First-principles data

Bi2Se3, sheet by PBE -> electron affinity 5.1 eV
4H-silicon carbide [P6₃mc, No. 186], +4.5% biaxial strain in the (0001) plane, other dimensions held by SevenNet-0 (machine-learned potential) -> energy relative to the unstrained cell 63.63 meV/atom, mean in-plane stress, positive in tension 19.96 GPa
Zn₃CdO₄ [Cm, No. 8], +3.6% biaxial strain in the (001) plane by PET-OMat-S (machine-learned potential) -> volume 14 Å³/atom
W₃GeSi₅ [Fmm2, No. 42] by LAK (remark: doubtful) -> density of states within about 0.2 eV of the Fermi level 0.065 states/eV per atom
GaSc₄N₅ [C2/m, No. 12] by PBEsol -> lowest optical phonon at the zone centre (negative if imaginary) 115.4 cm⁻¹
SnGeTe₂ [Pm, No. 6] by PBEsol (remark: without LO-TO splitting) -> highest zone-center phonon 123 cm-1
Hf2Zr2N3 [R3m], -1.5% biaxial strain in the (10-10) plane by PBE -> density of states within about 0.2 eV of the Fermi level 0.544 states/eV per atom, energy relative to the unstrained cell 5.682 meV/atom, mean in-plane stress, positive in tension -5.905 GPa
AlIn₂Sb₃ [P3m1, No. 156], +2% uniaxial strain along [11-20], other dimensions held by PBE -> energy relative to the unstrained cell 2.818 meV/atom, uniaxial stress, positive in tension 1.332 GPa
PbGa₂SrO₆ [R3̄, No. 148], at 3 GPa by r2SCAN -> lattice constant a 5.292 Å, lattice constant c 17.61 Å, density 6.186 g/cm³, mean distance to the nearest neighbour 2.023 Å, mean distance from the Sr site to its 6 nearest neighbours 2.503 Å
WMoO6 [P4cc] by PBEsol (remark: doubtful) -> hole mass (harmonic mean over directions) 1.925 m_e
HfSeN₂S [I4̄m2, No. 119] by PET-MAD-S 1.6 (machine-learned potential) -> volume 16 Å³/atom
Cu₄PtRuCo₂ [P4mm, No. 99] by LDA (remark: doubtful: it includes the strain energy of another functional's geometry) -> formation energy 0.1 eV/atom
LaInO3 [R-3c], +2% uniaxial strain along [0001] by PBEsol -> volume 14 Å³/atom [measured: unstrained LaInO3 (Pnma): volume 13.97 Å³/atom (295 K, diffraction)]
MgAg2In [Fm-3m] by vdW-DF-C09 -> lowest optical phonon at the zone centre (negative if imaginary) 95.39 cm⁻¹
GdK₂RbS₃ [P2₁3, No. 198] by PBE+U -> magnetic moment 1.0 μB/atom
MoSnSe₂Te₂ [P3m1, No. 156] by PET-OMat-S (machine-learned potential) (remark: doubtful: it includes the strain energy of another functional's geometry) -> formation energy -0.2 eV/atom
AlInPAs [P3m1, No. 156] by PBE -> formation energy -0.4 eV/atom
InBP₂ [P3m1, No. 156] by PBE -> formation energy 0.2 eV/atom
ferroelectric lithium niobate [R3c, No. 161], at 6 GPa by PBE (remark: doubtful) -> hole mass (harmonic mean over directions) 1.808 m_e
NbVN2 [P-6m2] by PET-OMat-S (machine-learned potential) -> volume 10 Å³/atom
vanadium(V) oxide [Cm, No. 8] by WC -> electron effective mass 3.73 m_e
TiNbN2 [P-6m2] by PBEsol -> density of states within about 0.2 eV of the Fermi level 0.609 states/eV per atom, mean Fermi velocity 2.445 10⁵ m/s, Drude plasma energy (mean over directions) 3.484 eV, Drude plasma energy (in the basal plane) 3.817 eV, Drude plasma energy (along c) 2.697 eV, resistivity times mean free path, ρλ (mean over directions) 12.16 10⁻¹⁶ Ω m² [measured: Ti0.5Nb0.5N (alloy, Fm-3m): plasma energy 8.57 eV (film, ellipsometry)]
Na2TaNbO6 [P4/mmm], -3% biaxial strain in the (001) plane by LAK -> calculated band gap 2.4 eV
sodium peroxide [P6̄2m, No. 189] by PBE0@PBE -> calculated smallest direct gap 5.000 eV